First-principles data

Calculations on the (02-21) surface plane of Pb6YTe7 (#148) with r2SCAN+rVV10 yield a surface energy γ of 0.35 J/m².

With vdW-DF-cx, we obtain for beta-GaS a calculated E_g of 1.57 eV. Experiment gives GaS (P63/mmc) a band gap of 2.53 eV (beta polytype, hexagonal, 300 K, photomodulated reflectance).

With r2SCAN, we obtain for NiSi3 (#166) a formation energy per atom of -0.20 eV atom⁻¹.

Calculations on Na4GaVN4 (#18) with HSE06 yield a calculated E_g of 2.85 eV.

Calculations on H in an interstitial position (H_i) in IrBiSb (#14) with r2SCAN, against HSE06's band edges yield a H⁺ interstitial formation energy at the valence band edge of 1.19 eV.

Calculations on AgMoO3 (#216) with r2SCAN yield a formation energy per atom of -1.48 eV atom⁻¹.

With r2SCAN, we obtain for the (2 0 -1) surface plane of Sc2Hf3Pt3Cu2Sn5 (#5) (remark: may be polar) a surface energy γ of 1.82 J/m².

With the study of adsorption in HSE06+D4 (starting from r2SCAN's structures), we obtain for the (0 1 0) surface plane of Zr3Bi (#63) an energy of adsorption of hydrogen from D4-corrected HSE06 of -0.30 eV.

Calculations on Sr2CoAlO5 (#46) with HSE06 yield a calculated min. direct gap of 2.49 eV.

With r2SCAN, we obtain for the (0 1 0) surface plane of Ru2AlAs (#4) (remark: may be polar) a surface energy γ of 1.89 J/m².

With r2SCAN, we obtain for Ta3NbAs4 (Pmm2) a rigidity modulus of 103 GPa and an E-modulus of 260 GPa.

With r2SCAN+rVV10, we obtain for CdInBr3 (Cmcm) a bulk elastic modulus of 27 GPa.